{"formula": "triclinic La2W2O9", "sg": "P-1, no. 2", "xc": "DFT-r2SCAN", "remark": "without LO-TO splitting", "highest optical phonon frequency at Γ [1/cm]": 915}
{"formula": "Fe2Co3", "sg": "I4/mmm", "case": "(105) surface", "xc": "DFT-r2SCAN", "non-dissociative H2O adsorption energy with the r2SCAN functional [eV]": -0.51}
{"formula": "cubic Pd4C", "sg": "Pm-3m, no. 221", "xc": "DFT-r2SCAN", "E_form [eV atom⁻¹]": 0.26}
{"formula": "Mg3Ag2Hg", "sg": "P4/mmm", "xc": "r2SCAN+rVV10", "theoretical density [g/cm3]": 7.31, "ΔE vs. competing phases [meV/atom]": 1, "crystal binding energy relative to isolated atoms [eV atom⁻¹]": 2.30, "density of states at the Fermi energy [per eV per atom]": 0.26}
{"formula": "ZnGa2GeN4", "sg": "I-42m", "xc": "DFT-HSE06", "volume per atom [Å³ per atom]": 11.3}
{"formula": "orthorhombic BaCu3O4(001) slab", "sg": "Cmmm, no. 65", "xc": "DFT-r2SCAN", "remark": "on (001), next to Cu and O", "r2SCAN dissociative adsorption energy of H2 (adjacent fragments) [eV]": 0.17}
{"formula": "orthorhombic BaCaZnP2", "sg": "Cmc2_1, no. 36", "xc": "r2SCAN+rVV10", "theoretical density [g/cm3]": 4.13, "ΔE vs. competing phases [meV/atom]": -32, "crystal binding energy relative to isolated atoms [eV atom⁻¹]": 3.82}
{"formula": "rhombohedral Sb2SiTe4", "sg": "R-3m, no. 166", "case": "Li in an interstitial position (Li_i)", "xc": "the study of a defect (r2SCAN+rVV10, against HSE06's band edges)", "E_form (mid-gap Fermi level, growth conditions favoring the defect) [eV]": 0.79, "interstitial formation energy at mid-gap (elemental reference) [eV]": -0.87}
{"formula": "Mn2Fe3Ga3", "sg": "Cm", "case": "neutral Mn vacancy, Mn-rich", "xc": "DFT-r2SCAN", "energy of formation [eV]": 1.01}
{"formula": "orthorhombic Mg3Zn11", "sg": "Immm, no. 71", "xc": "DFT-r2SCAN", "volume per atom [Å³ per atom]": 15.8}
{"formula": "Sr3SiO5", "sg": "I4/mcm", "xc": "r2SCAN+rVV10", "theoretical density [g/cm3]": 4.90, "ΔE vs. competing phases [meV/atom]": 6, "crystal binding energy relative to isolated atoms [eV atom⁻¹]": 6.05}
{"formula": "orthorhombic GdNi2Sn", "sg": "Pmma, no. 51", "xc": "DFT-r2SCAN", "remark": "the magnetic order is undecided", "magnetic moment per atom [μB/atom]": 1.79}
{"formula": "pyrite copper ditelluride", "xc": "DFT-r2SCAN", "theoretical density [g/cm3]": 7.24, "ΔE vs. competing phases [meV/atom]": 56, "crystal binding energy relative to isolated atoms [eV atom⁻¹]": 2.82, "density of states at the Fermi energy [per eV per atom]": 0.60}
{"formula": "defect chalcopyrite cadmium thioaluminate", "sg": "I-4, no. 82", "xc": "DFT-r2SCAN", "volume per atom [Å³ per atom]": 22.7, "observed": "volume 22.82 Å³/atom (diffraction)"}
{"formula": "monoclinic Sc8RePt2", "sg": "C2/m, no. 12", "xc": "DFT-r2SCAN", "theoretical density [g/cm3]": 6.83, "ΔE vs. competing phases [meV/atom]": 19, "crystal binding energy relative to isolated atoms [eV atom⁻¹]": 5.23, "density of states at the Fermi energy [per eV per atom]": 1.17}
{"formula": "Mg2TeSe", "sg": "R3m", "case": "interstitial K", "xc": "r2SCAN+rVV10", "remark": "may include the filling of a band", "insertion voltage for a single K atom [V]": -1.39}
{"formula": "NbV15P64", "sg": "C2", "xc": "DFT-r2SCAN", "volume per atom [Å³ per atom]": 16.6}
{"formula": "AgZnGaSe3", "sg": "Cm", "case": "(100) surface", "xc": "DFT-r2SCAN", "remark": "may be polar", "surface energy per unit area [J m⁻²]": 0.48}
{"formula": "rhombohedral aluminium carbide", "sg": "R-3m, no. 166", "xc": "HSE06's gap, shifted by Allen-Heine-Cardona theory (r2SCAN) and a learned potential's expansion (of a structure that only it relaxed)", "renormalized bandgap at 300 K with phonons from r²SCAN [eV]": 1.85}
{"formula": "rhombohedral Mg4Se3S", "sg": "R3m, no. 160", "case": "P dopant on a Se site (P_Se)", "xc": "the study of a defect in HSE06 (with r2SCAN+rVV10's lattice and size correction)", "donor level below the CBM (HSE06) [eV]": 2.87, "defect acceptor charge transition level (CTL) relative to EV from the HSE06 hybrid functional [eV]": 1.45, "HSE06 trap depth of the deepest defect level, relative to the nearest band edge [eV]": 1.45}
{"formula": "tetragonal Ni4Rh3", "sg": "I4/mmm, no. 139", "xc": "DFT-r2SCAN", "volume per atom [Å³ per atom]": 12.2}
{"formula": "tetragonal BaAg2Hg2O4", "sg": "P4/nbm, no. 125", "case": "neutral O monovacancy (V_O)", "xc": "DFT-r2SCAN", "net moment change per monovacancy (ΔM_vac) [μ_B]": 0.00}
{"formula": "rhombohedral NiSi64(02-21) slab", "sg": "R-3m, no. 166", "case": "spin-paired calculation", "xc": "DFT-r2SCAN", "surface energy per unit area [J m⁻²]": 1.57}
{"formula": "orthorhombic Hg2CdTeSe2(310) slab", "sg": "Cmc2_1, no. 36", "xc": "r2SCAN+rVV10", "surface energy per unit area [J m⁻²]": 0.29}
{"formula": "triclinic Sr2NiTeO6", "sg": "P-1, no. 2", "xc": "DFT-r2SCAN", "magnetic moment per atom [μB/atom]": 0.00}
{"formula": "hexagonal Mg9In(0001) slab", "sg": "P-6m2, no. 187", "case": "slab: large", "xc": "BEEF-vdW, on RPBE's structures", "BEEF-vdW chlorine adsorption energy E_ads [eV]": -1.87}
{"formula": "Ba3ZnNb2O9", "sg": "P-3m1", "xc": "r2SCAN, quasi-harmonic to first order", "average linear CTE at 300 K (r2SCAN) [ppm/°C]": 10.7, "mean linear CTE (300–1000 K, r2SCAN) [ppm/°C]": 11.7, "r2SCAN-calculated mean Grüneisen constant at 300 K": 1.88, "r2SCAN thermal pressure coefficient at 300 K [MPa/K]": 4.63}
{"formula": "D019 Co3Pt", "sg": "P63/mmc", "case": "(10-10) surface", "xc": "DFT-r2SCAN", "surface energy per unit area [J m⁻²]": 2.09}
{"formula": "beta-cadmium diphosphide", "sg": "P4_32_12, no. 96", "xc": "a fit to the RPA's screening (on r2SCAN's bands)", "screening parameter [Å⁻¹]": 1.21}
{"formula": "orthorhombic Zr3N2", "sg": "Fddd, no. 70", "xc": "r2SCAN+rVV10", "theoretical density [g/cm3]": 6.90, "ΔE vs. competing phases [meV/atom]": 9, "crystal binding energy relative to isolated atoms [eV atom⁻¹]": 7.17, "density of states at the Fermi energy [per eV per atom]": 0.36}
{"formula": "trigonal TlPd2Se3", "sg": "P-3m1, no. 164", "xc": "r2SCAN+rVV10", "E_form [eV atom⁻¹]": -0.45}
{"formula": "orthorhombic Zr3PtC(130) slab", "sg": "Cmcm, no. 63", "case": "slab: large", "xc": "the study of adsorption in HSE06 (starting from r2SCAN+rVV10's structures)", "E_ads of CO (HSE06) [eV]": -2.47}